Computed values

- VCrC in P21212: r2SCAN meta-GGA (remark: the magnetic order is undecided) net spin moment 0.0 μB per atom
- B2 IrAl: r2SCAN, from the Fermi surface ⟨ħω_p⟩ 4.38 eV
- cubic Ag3TaTe4 (310) in P-43m: r2SCAN+rVV10 (remark: may be polar) surface energy per unit area 0.5 J m-2
- orthorhombic HfZrCu2Ga2 in Pmc21: r2SCAN meta-GGA theoretical density 9.21 g/cm³, energy above the lowest-energy combination of other phases 18 meV per atom, atomisation energy per atom 4.73 eV atom⁻¹, density of states at the Fermi energy 0.60 per eV per atom
- rock-salt VC in Fm-3m: linear response in LDA maximum Stoner factor 0.62
- monoclinic CaSi7N10 (010) in Pc: r2SCAN+rVV10 surface energy per unit area 2.3 J m-2
- monoclinic NdCuAg (20-1) in C2/m: r2SCAN meta-GGA electron work function 2.8 eV
- tetragonal Ga2SiTe in I-42d: phonons at Γ and the response to a field (r2SCAN) static dielectric constant ε_s (AMSET input) 14.7, effective polar optical phonon energy 23 meV
- fluorite-type strontium chloride: BSE on r2SCAN linear dichroism in Cl K-edge XAS 0.00 Mb, energy of the first Cl K-edge peak below the conduction band minimum (BSE) -0.2 eV
- orthorhombic Hg2ZnS3 in Imm2: HSE06 hybrid DFT calculated energy gap 1.1 eV
- monoclinic Li2Zn3Ti6O16 (100) in P21: r2SCAN meta-GGA surface energy per unit area 1.0 J m-2
- wurtzite-derived Zn3MoN4: r2SCAN meta-GGA largest principal value of the r2SCAN BTE lattice thermal conductivity tensor at 300 K 35.16 W/(m K)
- calcium ferrite-type strontium indate: HSE06 hybrid DFT N_v*K* for holes (HSE06) 7.3, minimum effective mass of holes over all directions at the HSE06 level 2.14 mₑ, HSE06-calculated hole mass m_h along the highest-mass direction 8.09 mₑ, minimum vertical separation between the two highest valence bands near the VBM (HSE06) 0.00 eV, assured N_v*K* for holes (HSE06) 6.8, assured hole density-of-states effective mass (HSE06) 9.54 mₑ
- Ca10InNb5O24 in P1: G0W0@r2SCAN (remark: or more) G₀W₀ conduction-band effective mass in the heavy-mass direction 50 mₑ
- tetragonal Bi2OS2 in P4/nmm: r2SCAN+rVV10 net spin moment 0.0 μB per atom
- hexagonal ReIr in P-6m2: the bands' velocities (r2SCAN, with PBEsol's spin-orbit correction) plasma frequency ω_p (r²SCAN, with any spin-orbit correction) 7.31 eV
- monoclinic In2GeS4 (100) in C2/m: r2SCAN meta-GGA surface energy per unit area 0.1 J m-2
- tetragonal Pd2Zn in I4/mmm: anisotropic Eliashberg theory in r2SCAN superconducting transition temperature from anisotropic Eliashberg theory in r2SCAN, including any correction for spin-orbit coupling 0.0 K
- Ba3Sc(CO3)F7 in Cmcm: HSE06 hybrid DFT calculated energy gap 7.2 eV
- Zr3NbC4 in R-3m: r2SCAN meta-GGA shear modulus 187 GPa, Young modulus 449 GPa
- columbite-type magnesium niobate: HSE06 hybrid DFT average volume per atom 11 Å3/atom; vs experiment: volume = 11.31 Å³/atom (diffraction)
- trigonal HgAs2O6 in P-31m: an optimally tuned hybrid (PBE-based) short-range HFX fraction α_SR (tuned) 24.4 %, spatial spread of the Wannier orbital on which the hybrid functional is tuned 0.85 Å²
- tetragonal AgCuZnSnTe4 in I-4: r2SCAN meta-GGA ΔE_f -0.3 eV atom⁻¹
- orthorhombic CaDyScSe4 in Pnma: r2SCAN, at 300 K with vibrations equilibrium volume at 300 K (r2SCAN + phonons) 25.68 Å3/atom
- triclinic Sm2MnRhO6 in P-1: HSE06 hybrid DFT (remark: 4f levels left out) calculated E_g^dir 2.12 eV
- rhombohedral Ra8Bi10O27 in R-3: r2SCAN meta-GGA average volume per atom 17 Å3/atom
- tetragonal ZrTi2Sb (112) in P42/mmc: r2SCAN meta-GGA surface energy per unit area 1.4 J m-2
- cubic Y4PtIn (331) in F-43m: r2SCAN meta-GGA surface energy per unit area 1.2 J m-2
- beta-NaSn: r2SCAN meta-GGA shear modulus 12 GPa, Young modulus 30 GPa
- Th2Mo2C3 in C2/m: r2SCAN meta-GGA average volume per atom 16 Å3/atom
- monoclinic BaGaBi2 in C2/c: r2SCAN+rVV10 shear modulus 16 GPa, Young modulus 42 GPa
- orthorhombic RaPtS2 in Cmcm: a photodiode's simulation (drift-diffusion, with HSE06's gap and AMSET on r2SCAN+U's bands) photodiode 3 dB bandwidth 3.55 GHz, bandwidth-efficiency product (BEP) 3.15 GHz, J_sat 1565.5 A/cm²